Calculated properties

Compound & Space group & Case & expt. & Theory & Result \\
\hline
HfO2 & P42/nmc & -1% uniaxial strain along [110] & unstrained HfO2 (P21/c): volume 11.53 Å³/atom (diffraction) & DFT (PBEsol) & volume 10.9 Å³/atom \\
tetragonal SrZrO$_{3}$ & I4/mcm, #140 & - & SrZrO3 (Pnma): static permittivity 38 (ceramic, 293 K) & DFT (PBEsol) & static dielectric constant 52.8 \\
ScGa2AlN4 & P3m1 & -4.5% biaxial strain in the (0001) plane & - & OFR2 & volume 11.1 Å³/atom \\
VHfNbC$_{3}$ & P$\bar{3}$m1, #164 & - & - & PET-OMAD-S (machine-learned potential) & lowest optical phonon at the zone centre (negative if imaginary) 81.72 cm⁻¹ \\